First-principles data

β-GaInO$_3$, (001) slab, 11.8 Å film; DFT (PBEsol); electron affinity 6.0 eV
ordered In$_{0.5}$Ga$_{0.5}$P$_{0.5}$As$_{0.5}$, slab cut parallel to the (11$\bar{2}$0) plane, about 8 Å thick (on the ordered crystal's own axes), with N for the outermost As; DFT (PBE); electron affinity 4.2 eV
LiAsSe2 [C2/m], (110) surface, 16.3 Å film; DFT (PBEsol); electron affinity 4.8 eV
ordered In$_{0.5}$Ga$_{0.5}$S$_{0.5}$Se$_{0.5}$ [P6$_3$mc], freestanding sheet, 2 layers; RPBE+D3 (remark: doubtful); electron affinity 4.4 eV
AgOPTh, slab cut parallel to the (100) plane, about 8 Å thick (on the ordered crystal's own axes); r2SCAN+SOC; electron affinity 3.1 eV
tetragonal HfO$_2$, (100) slab, 5.3 Å film; DFT (PBEsol); electron affinity 2.1 eV; vs lab value: HfO2 (phase not stated): electron affinity 2.5 eV
ordered CdS$_{0.25}$Se$_{0.25}$Te$_{0.5}$ [R3m], (11$\bar{2}$0) slab, 11.0 Å film; r2SCAN meta-GGA; electron affinity 4.1 eV
2H-S$_2$Sn, freestanding sheet, 2 layers; optB88-vdW; electron affinity 5.5 eV; vs lab value: S2Sn (P-3m1): electron affinity 4.2 eV
B2NP [R3m], (11-20) surface, 5.8 Å film; HSE03 (remark: doubtful: the cells may differ in a second way, such as a distortion that only some of them made, so their differences needn't come from the stated change); electron affinity 3.9 eV
Al2SeS, sheet; DFT-LDA; electron affinity 4.3 eV
Cl$_6$SnTl$_2$ [Fm$\bar{3}$m], (111) slab, 11.9 Å film; DFT-LDA; electron affinity 5.4 eV
B2 ClRb, (110) slab, 8.2 Å film; LAK; electron affinity 0.8 eV; vs lab value: ClRb (Fm-3m): electron affinity 0.5 eV (film, photoelectric yield with synchrotron radiation)
2H-AlP, (10$\bar{1}$0) slab, 16.7 Å film; DFT (PBE); electron affinity 3.9 eV
CdCl$_2$ [R$\bar{3}$m], freestanding sheet, 2 layers; r2SCAN+D3(BJ); electron affinity 4.0 eV
ordered W$_{0.5}$Mo$_{0.5}$Te$_2$ [C2/m], freestanding sheet, 1 layer; HSE06@PBE; electron affinity 3.3 eV
ScAlO3 [C2/m], (001) surface, 19.2 Å film; DFT (PBE); electron affinity 2.3 eV